{"formula": "C17H22B10", "sg": "P-1", "case": "under 6 GPa", "xc": "Hartree-Fock", "calculated bandgap [eV]": 7.29}
{"formula": "Sn2Te3", "sg": "R-3m", "case": "+3% biaxial strain in (0001), no Poisson relaxation", "xc": "HSE06", "calculated bandgap [eV]": 0.00}
{"formula": "SrZnAsH", "sg": "R-3m", "case": "at the lattice parameters of CaZnAsH", "xc": "HSE06", "calculated bandgap [eV]": 1.32}
{"formula": "simple cubic arsenic", "measured": "As (amorphous): band gap 1.18 eV (300 K)", "xc": "PBEsol", "calculated bandgap [eV]": 0.00}
{"formula": "cobalt sulfarsenide", "sg": "Pca21", "measured": "band gap 0.75 eV (cobaltite, 298 K)", "xc": "HSEsol", "calculated bandgap [eV]": 1.68}
{"formula": "CoCuInSb", "sg": "P2/m", "xc": "PBEsol+DMFT", "calculated bandgap [eV]": 0.00}
{"formula": "zircon-type scandium vanadate", "sg": "I41/amd", "case": "+3% equibiaxial strain in (110)", "measured": "unstrained ScVO4 (I41/amd): optical gap 3.49 eV (77 K, lowest band of the luminescence excitation spectrum)", "xc": "AM05+U", "calculated bandgap [eV]": 2.85}
{"formula": "Co3N2", "sg": "I4/mmm", "xc": "HSE06", "calculated bandgap [eV]": 0.00}
{"formula": "UCuP2", "sg": "I4/mmm", "case": "+1.5% equibiaxial strain in (001)", "xc": "HSE06", "calculated bandgap [eV]": 0.00}
{"formula": "Co3RuNi4Si4", "sg": "Cm", "xc": "r2SCAN+rVV10", "calculated bandgap [eV]": 0.00}
{"formula": "HfMnCoPt", "sg": "Pmmm", "case": "+0.5% equibiaxial strain in (001)", "xc": "PBEsol", "calculated bandgap [eV]": 0.00}
{"formula": "AuTaBr6", "sg": "R-3", "xc": "HSE06", "calculated bandgap [eV]": 1.75}
{"formula": "MgTaO3", "sg": "Cmcm", "xc": "r2SCAN", "calculated bandgap [eV]": 0.00}
{"formula": "LiBi2NbO6", "sg": "P21/c", "xc": "BLYP", "calculated bandgap [eV]": 2.37}
{"formula": "HfCdMg2", "sg": "P4/mmm", "xc": "HSE12+SOC", "calculated bandgap [eV]": 0.00}
{"formula": "CdMg4S3Te2", "sg": "Imm2", "xc": "PBEsol", "calculated bandgap [eV]": 1.42}